DFT (PBEsol) predicts that tetragonal YNi2Si2 (I4/mmm) has a B0 of 149 GPa.
In experiments on TaB2 (P6/mmm), the bulk modulus is 336.3 GPa (AlB2-type hexagonal, powder, equation of state from high-pressure X-ray diffraction). DFT-LDA gives hexagonal TaB2 a B0 of 333 GPa.
DFT-LDA predicts that cubic AgNi2Sn (Fm-3m) has a B0 of 176 GPa.
DFT (PBEsol) predicts that tetragonal ordered Sn0.5Ge0.5O2 (I-4m2) (under biaxial strain of -3% in the (100) plane) has a B0 of 188 GPa.
PET-OMAD-S (machine-learned potential) gives TaHfC2 (R-3m) a B0 of 268 GPa.
In the lab, SrWO4 (I41/a) shows a bulk modulus of 64 GPa. DFT (PBEsol) gives scheelite SrWO4 (I41/a) a B0 of 72 GPa.
As measured, HfB2 (P6/mmm) has a bulk modulus of 210 GPa (298 K, derived from measured Young's and shear moduli; common value for TiB2, ZrB2 and HfB2). DFT (r2SCAN) gives hexagonal HfB2 a B0 of 257 GPa.
DFT (PBEsol) gives cubic ordered K0.25Li0.75Br (Pm-3m) a B0 of 23 GPa.
DFT (PBEsol) gives A15 Mo3Ge (Pm-3n) a B0 of 259 GPa.
DFT (PBEsol) predicts that B2 IrAl (Pm-3m) has a B0 of 250 GPa.
SevenNet-l3i5 (machine-learned potential) predicts that hexagonal HfMoN2 (P-6m2) has a B0 of 376 GPa.
DFT (PBEsol) predicts that cubic SrHg (Pm-3m) has a B0 of 34 GPa.
DFT (PBEsol) predicts that Mg2Ag2SbAs (P-4m2) has a B0 of 71 GPa.
SevenNet-l3i5 (machine-learned potential) gives tetragonal WGeTi (I4mm) a B0 of 200 GPa.
PET-OMat-S (machine-learned potential) predicts that hexagonal AgCu2Sb (P-6m2) has a B0 of 86 GPa.
DFT (PBEsol) predicts that TiAgCuRu (P4mm) has a B0 of 170 GPa.
PW91 gives tetragonal AlB2N3 (I-4m2) a B0 of 292 GPa.
PET-OMAD-S (machine-learned potential) gives cubic Zr3TaC4 (Pm-3m) a B0 of 236 GPa.
Experiment gives CdCO3 (R-3c) a bulk modulus of 97 GPa (calcite structure, powder, 300 K, high-pressure energy-dispersive XRD). DFT (PBEsol) predicts that otavite (CdCO3) (R-3c) has a B0 of 103 GPa.
DFT (PBEsol) gives YScGaN3 (P3m1) (-1.5% biaxial strain in the (0001) plane) a B0 of 215 GPa.
DFT (PBEsol) predicts that tetragonal ordered Ga0.5Al0.5Sb (P-4m2) (under biaxial strain of -1.2% in the (001) plane) has a B0 of 56 GPa.
DFT (PBEsol) gives tetragonal SrCd2Ga2 (I4/mmm) a B0 of 54 GPa.
PET-MAD-S 1.6 (machine-learned potential) gives AuCu3-type YIn3 (Pm-3m) a B0 of 53 GPa.
LAK gives cubic TiSiO4 (F-43m) a B0 of 124 GPa.
PET-OMat-S (machine-learned potential) gives tetragonal TiRuPtSi2 (I-4m2) a B0 of 182 GPa.
In the lab, ZnAl2Se4 (I-4) shows a bulk modulus of 43.7 GPa (defect chalcopyrite, second-order Birch-Murnaghan fit, high-pressure X-ray diffraction). DFT (PBEsol) predicts that defect chalcopyrite ZnAl2Se4 has a B0 of 43 GPa.
EAM (force field) gives PtCu2Al (P-3m1) a B0 of 93 GPa.
DFT (PBEsol) gives NaSbF6 (Fm-3m) (at 5 GPa) a B0 of 56 GPa.
DFT (PBEsol) gives hexagonal NbGa2 (P6/mmm) a B0 of 144 GPa.
Experimentally, CuAl2 (I4/mcm) has a bulk modulus of 117 GPa (powder, equation of state fit). DFT (PBEsol) predicts that orthorhombic CuAl2 (Cmcm) has a B0 of 106 GPa.
DFT (PBEsol) gives GaB3P4 (P-43m) a B0 of 139 GPa.
DFT (PBEsol) gives C49 HfSi2 (Cmcm) a B0 of 142 GPa.